{"formula": "PtPd2NiSi4", "sg": "Pm", "case": "+1% uniaxial strain along [010]", "xc": "PBE", "density of states within about 0.2 eV of the Fermi level [states/eV per atom]": 0.260}
{"formula": "monoclinic Pb6OSe5", "sg": "C2/m", "xc": "r²SCAN", "hole mass (harmonic mean over directions) [m_e]": 0.179}
{"formula": "tetragonal MoW7", "sg": "P-4m2", "case": "uniaxial [110] strain of +2%", "xc": "PET-MAD-S 1.6 (machine-learned potential)", "volume [Å³/atom]": 16.3}
{"formula": "MnP-type FeAs", "sg": "Pnma", "case": "-0.8% biaxial strain in the (001) plane", "xc": "PBEsol", "largest spin moment on one atom [μB]": 0.870, "energy relative to the unstrained cell [meV/atom]": 1.674, "mean in-plane stress, positive in tension [GPa]": -2.556, "observed": "unstrained FeAs (orthorhombic MnP-type, Pnma): ordered moment 0.5 μB (powder, for Fe, 12 K, neutron diffraction)"}
{"formula": "monoclinic Ti2HfSiO8", "sg": "Pm", "case": "+3% [010] uniaxial strain, lateral dimensions fixed", "xc": "GLLB-SC", "hole mass (harmonic mean over directions) [m_e]": 2.062}
{"formula": "rhombohedral LiSbSe2", "sg": "R-3m", "xc": "PBE+D3", "formation energy [eV/atom]": -0.67}
{"formula": "NbMoSe4", "sg": "P21/m", "xc": "PBE+D3(BJ)", "mean distance from the Nb site to its 8 nearest neighbours [Å]": 2.776}
{"formula": "hexagonal PtRu", "sg": "P-6m2", "case": "(11-20) in-plane biaxial strain of -1.5%", "xc": "r²SCAN", "calculated band gap [eV]": 0.00}
{"formula": "BAlP2", "sg": "P3m1", "xc": "PBE", "hole mass (harmonic mean over directions) [m_e]": 0.410}
{"formula": "MoTaS4", "case": "2D form", "xc": "PBE", "density of states within about 0.2 eV of the Fermi level [states/eV per atom]": 0.443}
{"formula": "cubic Sn3Y", "case": "uniaxial [111] strain of -2.4%", "xc": "optB88-vdW", "mean Fermi velocity [10⁵ m/s]": 6.610, "energy relative to the unstrained cell [meV/atom]": 2.343, "uniaxial stress, positive in tension [GPa]": -1.280}
{"formula": "W4S5Se3", "sg": "Cm", "case": "Cm order with 25% unlike pairs", "xc": "HSE06@PBE", "calculated band gap [eV]": 1.35}
{"formula": "cubic Ag2Na", "sg": "Fd-3m", "xc": "PBE", "density of states within about 0.2 eV of the Fermi level [states/eV per atom]": 0.286}
{"formula": "tetragonal Ga5P2As2Sb", "sg": "I-4m2", "xc": "PBEsol", "calculated band gap [eV]": 0.47}
{"formula": "trigonal ZnMgO2", "sg": "P3m1", "case": "(0001) in-plane biaxial strain of +1.6%", "xc": "PBE", "mean electron effective mass [m_e]": 0.25}
{"formula": "hcp Mg", "case": "(11-20) in-plane biaxial strain of -2.4%", "xc": "vdW-DF-cx", "lowest optical phonon at the zone centre (negative if imaginary) [cm⁻¹]": 132.4}